Simulation summary

formula  symmetry  system  functional  remark  result  expt.
SrGeSe3  R32  -  MACE-MPA-0 (machine-learned potential)  -  volume per atom 28 Å³/atom  -
CoNi3Si8  Pmmm  ε_biax = +1.5% in the (001) plane  PBEsol  -  volume per atom 13 Å³/atom  -
Fe3Co2Ni  P-3m1  -  PBEsol  -  calculated density 8.587 g/cm3; ⟨dNN⟩ 2.425 Å; cell length a 3.972 Å; lattice parameter c 4.870 Å; mean bond length between the Ni site and its 14 nearest neighbours 2.593 Å  -
SnSi2  P6/mmm  -  PET-OMat-S (machine-learned potential)  -  volume per atom 21 Å³/atom  -
alpha-quartz silicon(IV) oxide  P3221  -  PBE+D2  doubtful: it includes the strain energy of another functional's geometry  energy difference ΔE with respect to the C2/c phase -15.33 meV atom⁻¹  -
rock-salt zinc monoselenide  -  -  PBE+D3(BJ)  -  mean carrier speed at the Fermi energy 4.907 10⁵ m/s  -
MnGa4  Im-3m  ε_biax = +3.6% in the (001) plane  PBEsol  -  electronic DOS in a window of about ±0.4 eV centered on the Fermi energy 0.364 states/eV per atom; maximum local spin moment 1.383 μ_B  unstrained MnGa4 (cubic PtHg4 type, Im-3m): ordered moment 0.8 μB (for Mn, 1.5 K, neutron powder diffraction)
Sn2ZrTiO6  P4/mmm  -  PBEsol  -  min. optical phonon freq. at Γ (imag. as negative) -216.8 1/cm  -
HfZrO4  P-4m2  -1.5% biaxial strain in the (100) plane  MACE-MPA-0 (machine-learned potential)  -  volume per atom 11 Å³/atom  -
KLaTi2O6  Pmm2  -  MACE-MPA-0 (machine-learned potential)  -  formation energy -3.2 eV/atom  -
Y3CuAg2Mg3  Amm2  -  PBEsol  -  electronic DOS in a window of about ±0.2 eV centered on the Fermi energy 0.901 states/eV per atom  -
SnSiGe2  P3m1  +1.6% biaxial strain in the (0001) plane  WC  -  calculated Eg 0.0 eV  -
PbSi4CGe4  R3m  -  PBEsol  -  electronic DOS in a window of about ±0.2 eV centered on the Fermi energy 0.232 states/eV per atom  -
VSSe  P63mc  -  PBE+D3(BJ)  -  calculated density 5.033 g/cm3; ⟨dNN⟩ 2.383 Å; cell length a 3.212 Å; lattice parameter c 11.96 Å; mean bond length between the V site and its 6 nearest neighbours 2.409 Å  -
W3TaS5Se3  P3m1  -  optB88-vdW  doubtful: it includes the strain energy of another functional's geometry  formation energy -0.9 eV/atom  -
InAl3O6  R3  -  GW (G0W0 from PBE)  -  calculated lowest direct band-gap energy E_dir 5.969 eV  -